Computed values

With DFT (PBEsol), we obtain for Hg4SSe2Te [P3m1] an E_form of -0.16 eV atom⁻¹.
Calculations on VAl3O6 [#146] ((0001) plane strained biaxially by -2%) with PET-OMat-S+D3(BJ) (machine-learned potential) yield a volume per atom of 8.8 Å³/atom.
Calculations on Ga2AlAs3 [#44] ((001) plane strained biaxially by +3%) with DFT (PBEsol) (remark: without LO-TO splitting) yield an ω_max(Γ) of 337 cm^-1.
Calculations on Tl2SeBr6 [#225] with DFT-LDA yield a calculated band gap Eg of 1.46 eV.
With DFT-LDA, we obtain for CrO3 (chromium trioxide) [#40] (uniaxial strain ∥ [100]: +3%) (remark: doubtful) an electron effective mass m* of 4.38 m0.
Calculations on wurtzite gallium arsenide (uniaxial strain ∥ [11-20]: -1.5%) with r2SCAN meta-GGA yield an electron effective mass m* of 0.06 m0. Experimentally, unstrained GaAs (zinc blende, F-43m) has an electron mass of 0.067 m_e (0 K).
Calculations on TaNbNi2Al4 [Cm] (at 2.5 GPa) with RPBE yield a density of states within about 0.2 eV of the Fermi energy of 0.788 states/eV per atom.
Calculations on ordered Cd0.25Zn0.75O [#8] ((001) plane strained biaxially by +2.4%) with PET-OMat-S (machine-learned potential) yield a strain-induced change in total energy of 6.962 meV/atom and a mean in-plane stress σ∥ (positive = tensile) of 3.361 GPa.
Calculations on Zr3Ag [Pm-3m] with DFT (PBE) yield a density of states within about 0.2 eV of the Fermi energy of 1.302 states/eV per atom and a Fermi velocity averaged over the Fermi surface of 2.857 10⁵ m/s.
Calculations on Mn (manganese) [#225] (under 8 GPa pressure) with PET-OMAD-S (machine-learned potential) yield a volume per atom of 10.1 Å³/atom. In experiments on Mn (I-43m) at ambient pressure, the volume is 12.20 Å³/atom (diffraction).
With rVV10, we obtain for ZrSi3C2Ge2 [#156] a volumetric mass density of 4.571 g cm⁻³, a mean nearest-neighbor separation of 2.136 Å, a cell parameter a of 3.247 Å, a c lattice constant of 13.72 Å and an average distance from the Zr site to its first coordination shell of 2.280 Å.
Calculations on Pb7S4Se3 [#166] (R-3m configuration, 43% heteroatomic pairs) with DFT-LDA yield an energy per atom referenced to the R-3m-ordered phase with 29% unlike pairs of -0.071 meV/atom.